Simulation summary

| formula | space group | case | theory | remark | result | measured |
|---|---|---|---|---|---|---|
| CoF2 | P42/mnm | -1.2% biaxial strain in the (001) plane | DFT (r2SCAN) | - | largest on-site spin moment 2.741 μB; E(ε) − E(0) 2.063 meV/atom; mean in-plane stress (negative in compression) -1.939 GPa | unstrained CoF2 (P42/mnm): ordered moment 2.57 μB (for Co, at a low temperature) |
| InB3N4 | No. 215 | - | DFT (LDA) | - | low-frequency dielectric constant 12.7 | - |
| Ni3Al4 | No. 12 | - | DFT-PBE | - | density of states at the Fermi level 0.525 states/eV per atom | - |
| CaCl2 | No. 225 | +3% biaxial strain in the (001) plane | HSE06+D3(BJ) | - | computed energy gap 6.11 eV | unstrained CaCl2 (Pnnm): band gap 10.5 eV (single crystal, XPS and quantum yield) |
| LiCoOSe | No. 160 | - | PBE+U | doubtful | orientationally averaged effective hole mass (harmonic average) 3.714 m_0 | - |
| Mn6AlGaC2 | Fm-3m | no spin | DFT (r2SCAN) | - | computed energy gap 0.00 eV | - |
| Cd2Zn6S6TeSe | No. 6 | +1% biaxial strain in the (100) plane | PET-OMAD-S (machine-learned potential) | - | average volume per atom 22.3 A^3/atom | - |
| TaVO5 | P21/m | - | PET-OMat-S (machine-learned potential) | - | average volume per atom 13.3 A^3/atom | TaVO5 (Pnma): volume 16.19 Å³/atom (diffraction) |
| La2ScHf | No. 25 | - | PET-OMat-S (machine-learned potential) | without LO-TO splitting | ω_max(Γ) 125 cm^-1 | - |
| Li2ScAlO4 | No. 164 | - | SevenNet-0 (machine-learned potential) | - | average volume per atom 11.4 A^3/atom | - |
| Fe2CoPd | No. 99 | - | MACE-MPA-0 (machine-learned potential) | - | average volume per atom 12.9 A^3/atom | - |
| Co2FeAl | No. 65 | - | DFT-PBEsol | - | largest on-site spin moment 2.710 μB; energy relative to the Cmcm phase 13.15 meV/atom | CoFe0.5Al0.5 (Pm-3m): ordered moment 2.68 μB (film, 10 nm, for Fe, 300 K, XMCD sum rules) |
| SrAu5 | No. 191 | - | RPBE | - | mean density of states in a window of roughly ±0.2 eV centred on E_F 0.370 states/eV per atom | - |
| akimotoite (MgSiO3) | - | +2% uniaxial strain along [0001] | rigid-ion Morse (force field) | - | average volume per atom 9.4 A^3/atom | unstrained MgSiO3 (R-3): volume 8.75 Å³/atom (diffraction) |
| Ta5Al2C3 | No. 166 | - | DFT (r2SCAN) | - | mean density of states in a window of roughly ±0.2 eV centred on E_F 0.176 states/eV per atom | - |
| TaMoS2Se2 | P3m1 | - | PBE+D3(BJ) | - | average volume per atom 19.3 A^3/atom | - |